| Formula | Symmetry | Case | Functional | Remark | Result | expt. |
|---|---|---|---|---|---|---|
| Br3 Cd1 Tl1 | Pnma | - | PBE | - | average volume per atom 32 Å^3/atom | volume 29.86 Å³/atom (diffraction) |
| Mn2 O4 Sr1 | P-1 | - | r²SCAN+U+rVV10 | - | average volume per atom 13 Å^3/atom | - |
| La3HfAs5 | P63/mcm | no spin | r²SCAN | - | shear modulus of elasticity 41 GPa; Young's modulus of elasticity 104 GPa | - |
| Li2 Mn1 Se2 | R-3m | - | r²SCAN+rVV10 | - | largest local moment 4.19 Bohr magnetons; spontaneous magnetization 0.00 T; energetic preference for ferromagnetism over the lowest-lying alternative ordering -211.9 meV per magnetic atom | - |
| C1 N2 Rb2 | C2/m | - | r²SCAN, at 300 K with vibrations | - | mean atomic volume at T = 300 K (r²SCAN, lattice vibrations included) 21.23 Å^3/atom | - |
| Si1 Ti1 Zr1 | Pnma | - | r²SCAN | - | ΔEf -0.8 eV/atom | - |
| C2 Pd1 Rb2 | P-3m1 | - | r²SCAN+rVV10 | - | net magnetic moment μ 0.0 μB/atom | - |
| cubic K2SnBr6 | Fm-3m | - | HSE06 | - | calculated bandgap 2.0 eV | - |
| Se4 Te1 Tl2 | C2/m | - | r²SCAN+rVV10 | the crystal is unstable | energy released on O2 uptake 3.26 eV per molecule | - |
| B2 Mg1 O6 Ti1 | R-3 | - | r²SCANh | - | average volume per atom 9 Å^3/atom | - |
| Bi2 Ge3 Te6 | R-3m | - | r²SCAN+D4 | - | mass per unit volume 6.96 g/cc; energy above the convex hull of competing phases 53 meV atom⁻¹ | density 7.15 g/cm³ (hexagonal) |
| Co1 Li2 Te2 | Pmma | - | r²SCAN | - | average volume per atom 25 Å^3/atom | - |
| FeV2O6 | C2/c | - | r²SCAN+U | - | largest local moment 3.44 Bohr magnetons; spontaneous magnetization 0.00 T; energetic preference for ferromagnetism over the lowest-lying alternative ordering -1 meV per magnetic atom | - |
| LaReB4 | Cmmm | - | r²SCAN | - | ΔEf -0.5 eV/atom | - |
| MoF3 | R-3c | - | PBE | - | ΔEf -2.2 eV/atom | - |
| NaSc2VSe4 | P2/m | - | r²SCAN+rVV10 | - | average volume per atom 21 Å^3/atom | - |